Task: estimate the DFT (r2SCAN) result for Ti5ZnAl3 (P63/mcm).
Answer: states at the Fermi level 0.59 per eV per atom

Q: What does DFT (r2SCAN) give for Ra₄PbF₁₀ (R3̄m, rhombohedral)?
A: The electron mass (in the ab plane) is 0.55 m_e and the electron mass (along c) is 0.56 m_e.

Q: What does DFT (r2SCAN) give for ErCu(TeO₃)₂Br (P2₁/c, monoclinic)?
A: The volume is 17 Å³ per atom.
Experimentally, it has a volume of 16.88 Å³/atom (293 K, diffraction).

Task: estimate the r2SCAN+U+rVV10 result for CsCdCo₂Cl₈ (P1̄, triclinic).
Answer: nearest neighbours (Co–Cl) 2.21 Å, nearest neighbours (Cd–Cl) 2.61 Å and nearest neighbours (Cs–Cl) 3.60 Å

Q: What does r2SCAN+U+rVV10 give for LiV₂I₆ (C2, monoclinic)?
A: The net spin moment (with spin-orbit coupling) is 5.01 μB per formula unit.

Task: estimate the DFT (r2SCAN) result for ordered MnSb₀.₅As₀.₅ (P6̄m2, hexagonal).
Answer: absorption of a small sphere in water (400 to 700 nm) 22 μm²/μm³ and absorption of a small sphere in water (700 to 1350 nm) 5.9 μm²/μm³

Q: What does r2SCAN+U give for MnGa2F6 (C2/c)?
A: The distance to the next valence band of its spin is 0.00 eV.

Q: What does r2SCAN+U give for NiP₃O₉ (P1̄, triclinic)?
A: The largest spin moment within a sphere is 1.79 μB.

Q: What does DFT (r2SCAN) give for Ca₂NiPt₂ (Immm, orthorhombic)?
A: The quadrupole coupling size (Ni) is 9.09 MHz and the highest NQR line (Ni) is 4.73 MHz.

Task: estimate the DFT (r2SCAN) result for Ti5Ga3 (P63/mcm).
Answer: energy of formation -0.5 eV per atom

Q: What does hybrid DFT (HSE06) give for Cr₂Ti₃Sb(PO₄)₆ (P1, triclinic)?
A: The sizes of the largest moments within atomic spheres (Cr) is 3.25 μB and the sizes of the largest moments within atomic spheres (Ti) is 0.70 μB.

Task: estimate the r2SCAN+rVV10 result for ordered Mg₀.₇₅Hg₀.₂₅Po (P4̄3m, cubic).
Answer: field gradient Vzz (Mg) -0.155 ×10²¹ V/m², field gradient's asymmetry (Mg) 0.00, quadrupole coupling size (Mg) 0.745 MHz, highest NQR line (Mg) 0.224 MHz, field gradient Vzz (Hg) 0.00 ×10²¹ V/m² and field gradient Vzz (Po) 39.2 ×10²¹ V/m²

Task: estimate the DFT (r2SCAN) result for La₂YNi₂ (Cmmm, orthorhombic).
Answer: resistivity times mean free path along worst axis 34.7 ×10⁻¹⁶ Ω m²

Task: estimate the DFT (r2SCAN) result for WPd4Cu (Pmmm).
Answer: nearest neighbours (Pd–Pd) 2.67 Å, nearest neighbours (Pd–Cu) 2.68 Å and nearest neighbours (W–Pd) 2.69 Å

Task: estimate the DFT (r2SCAN) result for IrPt₂ (P3̄m1, trigonal).
Answer: permittivity at 633 nm (ε1) -26 and permittivity at 633 nm (ε2) 23

Task: estimate the r2SCAN+U result for SrGeVO5 (C2/c).
Answer: bulk modulus 130 GPa

Task: estimate the DFT (r2SCAN) result for CaPt2SnSi (P4/nmm).
Answer: resistivity times mean free path along worst axis 40.6 ×10⁻¹⁶ Ω m²

Q: What does DFT (r2SCAN) give for Cu₂Zn₃(AsO₄)₄ (P1, triclinic)?
A: The calculated least direct gap is 0.91 eV.

Task: estimate the DFT (r2SCAN) result for MgPt2Sn2 (Pmmn).
Answer: permittivity at 633 nm (ε1) -8.3 and permittivity at 633 nm (ε2) 19

Q: What does r2SCAN shifted to the HSE06 gap give for LiZnF₃ (R3c, rhombohedral)?
A: The refractive index at long wavelengths is 1.46, the electronic permittivity is 2.14, the refractive index at 589 nm is 1.47, the birefringence at long wavelengths is 0.005, the birefringence at 589 nm is 0.005 and the Abbe number is 97.

Task: estimate the r2SCAN+rVV10 shifted to the HSE06 gap result for Sc(SeH)Se (Pmn2₁, orthorhombic).
Answer: refractive index at long wavelengths 2.53, electronic permittivity 6.38, refractive index at 589 nm 2.83, birefringence at long wavelengths 0.290, birefringence at 589 nm 0.564 and onset of direct absorption at 1 per μm 2.37 eV

Task: estimate the r2SCAN+rVV10 result for C14H14CuN4O6 (P-1).
Answer: hole mass (along b) 1.8 m_e

Q: What does DFT (r2SCAN) give for CuZnP2O7 (P-1)?
A: The bulk over shear modulus is 2.36, the longitudinal sound speed is 6.83 km/s, the transverse sound speed is 3.55 km/s, the mean sound speed is 3.98 km/s, the Debye temperature is 535 K and the minimum lattice thermal conductivity is 1.6 W/(m K).

Task: estimate the DFT (r2SCAN) result for EuSi (Cmcm).
Answer: field gradient Vzz (Eu) -2.49 ×10²¹ V/m², field gradient's asymmetry (Eu) 0.28, quadrupole coupling size (Eu) 54.4 MHz, highest NQR line (Eu) 16.1 MHz, field gradient Vzz (Si) -2.81 ×10²¹ V/m² and field gradient's asymmetry (Si) 0.93

Q: What does r2SCAN+U give for MnSbO₄ (Pbcn, orthorhombic)?
A: The electrons per atom (filled shells, O 2p) is 5.1 and the band centre from the valence band top (filled shells, O 2p) is -3.60 eV.

Task: estimate the r2SCAN+rVV10 shifted to the HSE06 gap result for K₂HfBr₆ (P2₁/c, monoclinic).
Answer: refractive index at long wavelengths 1.86, electronic permittivity 3.47, refractive index at 589 nm 1.92, birefringence at long wavelengths 0.009, birefringence at 589 nm 0.010 and Abbe number 22

Task: estimate the r2SCAN+rVV10 result for Rb₂Sn₂BiP (P3m1, trigonal).
Answer: absorption of a small sphere in water (400 to 700 nm) 7.7 μm²/μm³ and absorption of a small sphere in water (700 to 1350 nm) 1.9 μm²/μm³

Task: estimate the DFT (r2SCAN) result for Sr₆Mg₂In (Fmmm, orthorhombic).
Answer: bulk modulus 18 GPa

Q: What does DFT (r2SCAN) give for SrAlF₆ (R3̄m, rhombohedral)?
A: The reflectance (450 nm) is 1 %, the reflectance (550 nm) is 4 %, the reflectance (633 nm) is 13 % and the reflectance (650 nm) is 12 %.

Task: estimate the DFT (r2SCAN) result for V₂Se₃ (P1̄, triclinic).
Answer: volume 20 Å³ per atom

Q: What does DFT (r2SCAN) give for La₃Ir₂Cu₂Ge₄ (Immm, orthorhombic)?
A: The absorption of a small sphere in water (400 to 700 nm) is 16 μm²/μm³ and the absorption of a small sphere in water (700 to 1350 nm) is 5.8 μm²/μm³.

Q: What does r2SCAN+U give for FeS₂O₆ (P1̄, triclinic)?
A: The largest spin moment within a sphere is 3.47 μB.